Simulation summary

Compound	Symmetry	System	Theory	Remark	Result	experimental value
Y3Ga8	Immm	on the lattice of Ca3Ga8	r²SCAN	-	density of states within about 0.4 eV of the Fermi level 0.290 states/eV per atom	-
1T-HfS2	P-3m1	-	PBE+D3(BJ)	without LO-TO splitting	top optical phonon 333 cm-1	highest zone-centre phonon 337.4 cm⁻¹ (1T, single crystal, 300 K, Raman scattering)
orthorhombic Ga3PAs2	Imm2, No. 44	-0.75% axial strain in the [001] direction	GGA-PBE	-	volume 22.6 Å³/atom	-
Y5Si3Ge	P63/mcm	-	GGA-PBE	without LO-TO splitting	top optical phonon 254 cm-1	-